MnFePdSi in F-43m, No. 216 by PBEsol → density of states within about 0.2 eV of the Fermi energy 0.415 states/eV per atom, mean magnitude of the group velocity on the Fermi surface 4.203 10⁵ m/s, spin polarisation of the electronic states near the Fermi level 56.90 %, isotropic shear modulus μ (Hill approximation) 70.68 GPa, Hill-averaged Young's modulus 190.8 GPa, elastic stiffness coefficient c11 269.1 GPa
TaMoS4 in P-3m1, No. 164, antimony substitutional on tantalum, 1 in 6 by PBE+D3(BJ) → density of states within about 0.4 eV of the Fermi energy 0.288 states/eV per atom
Sb4S3Se3 in Pm, As substituting for S (site 5 of 6), 1 in 12 by PBE+D3(BJ) → a 11.02 angstrom, b lattice parameter 3.914 angstrom, lattice parameter c 11.60 angstrom, average distance from the impurity site to the 3 nearest atoms 2.728 angstrom, volumetric strain based on volume per atom -0.195 %
CdO in Fm-3m, (001) surface, 11.9 Å film by PBE → average nearest-neighbor distance 2.384 angstrom, z_max − z_min of the slab's atomic positions 9.569 angstrom, smallest interatomic separation 2.377 angstrom
stishovite (SiO2), (001)-oriented surface, 4.0 Å film by PBE+D3(BJ) (remark: doubtful: it includes the strain energy of another functional's geometry) → specific surface energy 3.5 J m-2 [experiment: SiO2 (amorphous): mean surface energy 0.259 J/m² (296 K, heat of solution)]
ordered Sn0.5Ge0.5Sb2Te4 in Cm, No. 8, 2D form, 1 layer by HSE06@PBE (remark: doubtful) → ionisation energy 5.1 eV
ZnI2 in P42/nmc, sheet, 3 layers by HSE06@PBE → ionisation energy 6.6 eV
Bi5SbTe6 in P3m1, No. 156, neutral missing bismuth atom (site 2 of 5), 36-atom cell by HSE03 (remark: doubtful: the moment doesn't fit the electron count, so bands are partly filled on this k-mesh) → theoretical max. energy gap near E_F 0.223 eV, theoretical HOMO-LUMO gap 0.000 eV, total magnetization of the cell 0.882 μ_B, maximum spin magnetic moment on a single atom 0.063 μ_B
CuBi(11-20) surface in P6_3/mmc, No. 194, 8.7 Å film by PBEsol → average nearest-neighbor distance 2.621 angstrom, z_max − z_min of the slab's atomic positions 6.419 angstrom, smallest interatomic separation 2.545 angstrom
Cd2HgS2Se in P3m1, (11-20) surface, 6.4 Å film by PBE → ionisation energy 5.7 eV
AuCu2Sn in Ama2, No. 40 by PW91 → density of states within about 0.2 eV of the Fermi energy 0.277 states/eV per atom
SrAg2(110) surface in Imma, No. 74, 8.2 Å film by AM05 → density of states within about 0.2 eV of the Fermi energy 0.470 states/eV per atom
PdNiAl3(11-20) surface in P3m1, No. 156, 6.1 Å film by PBE → electron work function 4.4 eV
LaGa2 in P6/mmm, No. 191 by PET-OMat-S (machine-learned potential) → volume per atom 24 Å^3/atom [experiment: volume 23.72 Å³/atom (293 K, diffraction)]
chalcopyrite LiInTe2(110) surface in I-42d, No. 122, 9.2 Å film by PBE → E_vac − E_CBM 3.9 eV
Ca2F3Cl in R3m by r2SCAN → mean high-frequency relative permittivity 2.396
Pb3C2Ge in P3m1, neutral Pb vacancy (next to 1 C), 24-atom cell by r2SCAN → density of states within about 0.4 eV of the Fermi energy 0.276 states/eV per atom
Hf2S2SeTe in P3m1, neutral Li interstitial, 24-atom cell, from the pure elements by r2SCAN+D3(BJ) → formation energy -1.4 eV
ZrTi2N3(010) surface in Immm, No. 71, 8.8 Å film by PBEsol (remark: doubtful: it includes the strain energy of another functional's geometry) → specific surface energy 1.5 J m-2
TiS2 in P-3m1, No. 164, 2D form, 5 layers by PBE+D2 → electron work function 5.8 eV
In2AlP3 in I-4m2, No. 119 by LDA (remark: doubtful: it includes the strain energy of another functional's geometry) → heat of formation -0.3 eV/atom
Ca2SnPCl3 in P4/mmm, No. 123, sulfur substitutional on phosphorus, 1 in 4 by PBEsol → a 5.725 angstrom, lattice parameter c 5.613 angstrom, average distance from the impurity site to the 6 nearest atoms 2.907 angstrom, volumetric strain based on volume per atom 0.695 %
Ni2Cu3 in Immm, No. 71 by PET-OMat-S (machine-learned potential) → lowest zone-center optical phonon frequency (negative if imaginary) 107.8 cm^-1
InN in I4/mmm, neutral In interstitial, under -0.75% of biaxial strain in the (001) plane, 32-atom cell by PBE → greatest distance moved by any host atom 0.574 angstrom
W2B(101) surface in I4/mcm, No. 140, 7.2 Å film by PBEsol → average nearest-neighbor distance 2.285 angstrom, z_max − z_min of the slab's atomic positions 5.569 angstrom, smallest interatomic separation 2.151 angstrom
TiBiRu2O6 in R3, No. 146 by MACE-MPA-0 (machine-learned potential) → volume per atom 12 Å^3/atom
rock salt TiC(001) surface, 6.4 Å film by PET-MAD-S 1.6 (machine-learned potential) → specific surface energy 2.0 J m-2 [experiment: TiC (Fm-3m): mean surface energy 1.19 J/m² (face)]
BaIn4 in I4/mmm, neutral In interstitial, 25-atom cell by r2SCAN → density of states within about 0.4 eV of the Fermi energy 0.308 states/eV per atom
ordered PbS0.75Se0.25(11-20) surface in R-3m, No. 166, 10.7 Å film by PBE → specific surface energy 0.4 J m-2
ordered YSc1.5In0.5N3 in C2/m, No. 12 by r2SCAN → a 17.08 angstrom, b lattice parameter 3.308 angstrom, lattice parameter c 5.742 angstrom
CrB-type ZrSi(010) surface, 9.9 Å film by PBE → electron work function 3.2 eV
Ca2Au2Pb in P4/mbm, (100) surface, 11.9 Å film by PBEsol → average nearest-neighbor distance 2.919 angstrom, z_max − z_min of the slab's atomic positions 10.16 angstrom, smallest interatomic separation 2.820 angstrom